| compound | space group | case | method | remark | result | experiment |
|---|---|---|---|---|---|---|
| ε-SnCu3 | Pmmn, #59 | - | DFT (r2SCAN) | - | average volume per atom 14.0 Å³ per atom | volume 14.05 Å³/atom (diffraction) |
| MoSi2-type Au2Al | I4/mmm | - | r2SCAN+SOC | - | density of states within about 0.4 eV of the Fermi energy 0.229 states/eV per atom | - |
| trigonal Ag2KFrTe2 | P-3m1, #164 | - | HSEsol | - | average volume per atom 34.1 Å³ per atom | - |
| LiHg2InSe2S2 | P-4 | 2 + 2 superlattice | rSCAN | - | m_e* 0.13 m₀ | - |
| tetragonal PtCo3 | I4/mmm, #139 | - | DFT (r2SCAN) | - | calculated electronic band gap 0.00 eV | - |
| monoclinic Sr2Ba2SeSTe2 | Pm, #6 | superlattice, 2/2 stacking | r2SCAN0 | - | calculated electronic band gap 3.29 eV | - |
| ZnHfO3 | R3c | - | Hartree-Fock | - | calculated electronic band gap 14.32 eV | - |
| rhombohedral Mo2Nb2C3 | R-3m, #166 | superlattice, 2/2 stacking | hybrid DFT (HSE06) | - | heat of formation -0.24 eV atom⁻¹ | - |
| cubic Ni3CoSe4 | P-43m, #215 | - | DFT (PBEsol) | - | calculated electronic band gap 0.00 eV | - |
| tetragonal Cs2Cd2SbBi | P4mm, #99 | - | OFR2 | doubtful: it includes the strain energy of another functional's geometry | heat of formation -0.43 eV atom⁻¹ | - |
| tetragonal W4TiHfN2 | P4mm, #99 | superlattice, 1/1 stacking | DFT (PBEsol) | - | average volume per atom 13.2 Å³ per atom | - |
| monoclinic Pd2Ti2SiGe | P2_1/m, #11 | superlattice, 2/2 stacking | PET-OMat-S (machine-learned potential) | - | Debye characteristic temperature from elastic data 411.1 K | - |
| triclinic TiZrNi2 | P-1, #2 | superlattice, 4/4 stacking | DFT (PBEsol) | - | ρ_calc 7.214 g cm⁻³; ⟨d_NN⟩ 2.537 Å; a-axis lattice constant 3.105 Å; cell parameter along the b axis 5.033 Å; lattice constant c 15.86 Å; average nearest-neighbor distance around Ti (CN = 7) 2.565 Å | - |
| monoclinic Al2CuLiSe2S2 | C2, #5 | superlattice, 1/1 stacking | PET-OMat-S (machine-learned potential) | - | Debye characteristic temperature from elastic data 333.2 K | - |
| orthorhombic Ga2HgZnNi2 | Pmmm, #47 | superlattice, 1/1 stacking | r2SCAN+rVV10 | - | calculated electronic band gap 0.00 eV | - |
| cubic TiFe2Si | Fm-3m, #225 | - | DFT (PBEsol) | - | heat of formation -0.81 eV atom⁻¹ | - |